Computed values

Crystal; Space group; Case; expt.; Functional; Remark; Result
GeSiTe₃; C2/m, No. 12; -; -; r2SCAN+rVV10, without spin-orbit coupling, at 300 K; -; "density-of-states mass of the electrons 0.78 mₑ; density-of-states mass of the holes 1.13 mₑ"
Li2InAlTe4; I-4; -; -; HSE06; -; lattice thermal conductivity in its best direction at 300 K by the Boltzmann equation in HSE06 6.48 W/(m K)
RbAgHfSe₃; Cmcm, No. 63; -; -; TASK; -; calculated band gap 1.28 eV
Mg₂GaAsN₄; Pmn2₁, No. 31; temperature: 300, mass of: As, mass: 31.0; -; Boltzmann equation in r2SCAN, with As's mass set to 31; -; "share of the lattice thermal conductivity that is tunnelling between modes at 300 K by the Boltzmann equation in r2SCAN, with one element's mass changed 0.41 %; share of the heat-carrying phonons' scattering that is by four-phonon collisions at 300 K by the Boltzmann equation in r2SCAN, with one element's mass changed 2.0 %; free path beyond which half of the heat is carried at 300 K by the Boltzmann equation in r2SCAN, with one element's mass changed 232.9 nm; lattice thermal conductivity along a at 300 K by the Boltzmann equation in r2SCAN, with one element's mass changed 56.23 W/(m K); lattice thermal conductivity along b at 300 K by the Boltzmann equation in r2SCAN, with one element's mass changed 39.30 W/(m K); lattice thermal conductivity along c at 300 K by the Boltzmann equation in r2SCAN, with one element's mass changed 56.76 W/(m K)"
Fe₃Pd₁₃; Amm2, No. 38; (001) surface plane; -; r2SCAN; -; surface energy 1.76 J/m2
FeSb2O6; P42/mnm; (110) surface; -; r2SCAN; -; surface energy 0.79 J/m2
orthorhombic BaSi2; Pnma; -; longitudinal speed of sound 4.1 km/s (measured sound velocity), Debye temperature 260 K; r2SCAN, from the elastic constants; -; "longitudinal sound speed of a polycrystal 4.11 km/s; shear sound speed of a polycrystal 2.38 km/s; Debye temperature from the elastic constants 254 K"
Bi₄Se₃S₃; R3m, No. 160; -; -; r2SCAN+rVV10; -; bulk modulus 35 GPa
Fe₂Rh₅Si; Pbam, No. 55; gap: HSE06; -; r2SCAN, with independent particles; -; "thickness for an optical density of 3 at 193 nm 62 nm; film's refractive index n at 193 nm 1.41; film's extinction coefficient k at 193 nm 1.76"
CoRhS₄; P2₁/c, No. 14; -; -; r2SCAN; -; energy of formation -0.51 eV/atom
Hg₂Cd₂ZnSe₅; I4̄m2, No. 119; -; -; HSE06; -; calculated band gap 0.78 eV
α-trisilicon tetranitride; P31c, No. 159; -; -; r2SCAN+rVV10; -; net moment 0.00 μB/atom
Ca2RuIrO6; C2/m; -; -; r2SCAN; -; "density 6.95 g/cm³; energy above competing phases 7 meV/atom; cohesive energy 5.43 eV/atom; states at Fermi level 0.12 per eV per atom"
ScInTe₃; Cmc2₁, No. 36; (010) surface plane; -; r2SCAN+rVV10; -; ionization energy 5.46 eV
monoclinic HfO2; P21/c; -; thermal conductivity 1.14 W/(m K) (monoclinic); r2SCAN; -; "lattice thermal conductivity along a at 300 K by the Boltzmann equation in r2SCAN 12.27 W/(m K); lattice thermal conductivity along b at 300 K by the Boltzmann equation in r2SCAN 13.83 W/(m K); lattice thermal conductivity along c at 300 K by the Boltzmann equation in r2SCAN 10.59 W/(m K); free path beyond which half of the heat is carried at 300 K by the Boltzmann equation in r2SCAN 38.3 nm; mean lattice thermal conductivity with one isotope of each element at 300 K by the Boltzmann equation in r2SCAN 12.38 W/(m K); share of the heat-carrying phonons' scattering that is by four-phonon collisions at 300 K by the Boltzmann equation in r2SCAN 3.0 %"
Sc₅S₆; C2/m, No. 12; -; -; r2SCAN; -; bulk modulus 87 GPa
Cd₄TeSeS₂; I4̄2m, No. 121; -; -; HSE06; -; calculated least direct gap 1.59 eV
Y₄Ga₃Sn; Imm2, No. 44; -; -; r2SCAN; -; "density 5.72 g/cm³; energy above competing phases 20 meV/atom; cohesive energy 4.31 eV/atom; states at Fermi level 0.52 per eV per atom"
CsTeSe₃; P2₁/c, No. 14; -; -; r2SCAN+rVV10; -; lattice thermal conductivity in its best direction at 300 K by the Boltzmann equation in r2SCAN 0.65 W/(m K)
Nb3Au2; I4/mmm; -; -; r2SCAN; -; "root-mean-square Fermi velocity 4.26 10⁵ m/s; plasma frequency along a 4.52 eV; plasma frequency along b 4.52 eV; plasma frequency along c 3.53 eV"
SrPtGe; P2₁3, No. 198; -; -; r2SCAN; -; "ratio of the second-greatest to the greatest of the three principal plasma energies 1; share of sunlight that a flat surface absorbs 50 %; transmittance of daylight through a film 10 nm thick 30 %; plasmonic quality −ε1/ε2 at 633 nm 0.00; reflectance at 633 nm 51 %; contrast of the reflectance between polarisations at 633 nm 0 points"
Bi₂OS₂; P4/nmm, No. 129; -; -; AMSET without the carriers' screening of phonons (r2SCAN's bands fitted to HSE06's, with spin-orbit coupling); -; "share of polar phonons in the pure crystal's scattering of holes at 300 K 93 %; ratio of the best axis's peak power factor with holes at 300 K by AMSET to the worst axis's at that doping 1000; peak power factor with holes at 300 K by AMSET along the best axis 23.4 μW/(cm K²); conductivity with 10¹⁹ holes per cm³ at 300 K by AMSET 176 S/cm; mobility with 10¹⁹ holes per cm³ at 300 K by AMSET 110 cm²/(V s)"
chalcopyrite BeSiAs₂; I4̄2d, No. 122; temperature: 600; -; r2SCAN; -; lattice thermal conductivity along c at 600 K by the Boltzmann equation in r2SCAN 49.33 W/(m K)
CaMg₂Sb₂; P3̄m1, No. 164; -; -; an optimally tuned hybrid (PBE-based, with a spin-orbit correction); -; calculated excess of the least direct gap over the band gap, by the optimally tuned hybrid 0.72 eV
Ba3ZnNb2O9; P-3m1; -; -; r2SCANh; -; net moment 0.00 μB/atom
CoPbGe; F-43m; -; -; PBEsol; -; volume 18.2 Å³/atom
wurtz-stannite Cu₂CdSiS₄; -; -; density 4.258 g/cm³ (wurtz-stannite, 300 K, X-ray); r2SCAN; -; "density 4.30 g/cm³; energy above competing phases -17 meV/atom; cohesive energy 3.81 eV/atom"
Sr3Rh8B6; Fmmm; -; -; r2SCAN; -; net moment 0.00 μB/atom
Pt₂AuPb₄; R3̄m, No. 166; -; -; r2SCAN; -; bulk modulus 83 GPa
Zr₃HgO; Pm3̄m, No. 221; (221) surface plane; -; r2SCAN+rVV10; -; surface energy 1.84 J/m2
LaPd3S4; Pm-3n; -; -; r2SCAN; -; "shear modulus 36 GPa; Young's modulus 97 GPa"
ditin trioxide; P2₁/c, No. 14; bands: hse06, direction: fastest, kelvin: 300, field: 300, length: 50, deformation: 0.5; -; ensemble Monte Carlo (on r2SCAN's valleys corrected by HSE06, with an input set by hand); with an input chosen by hand; "maximum drift velocity of electrons 1.70 10⁷ cm/s; field at which electrons reach 90% of their maximum velocity 280 kV/cm; drift velocity of electrons at 300 kV/cm 1.58 10⁷ cm/s; mean energy of electrons at 300 kV/cm 0.169 eV; mean velocity of electrons over their first 50 nm at 300 kV/cm 1.54 10⁷ cm/s; electron mobility along the field by Monte Carlo 180 cm²/(V s)"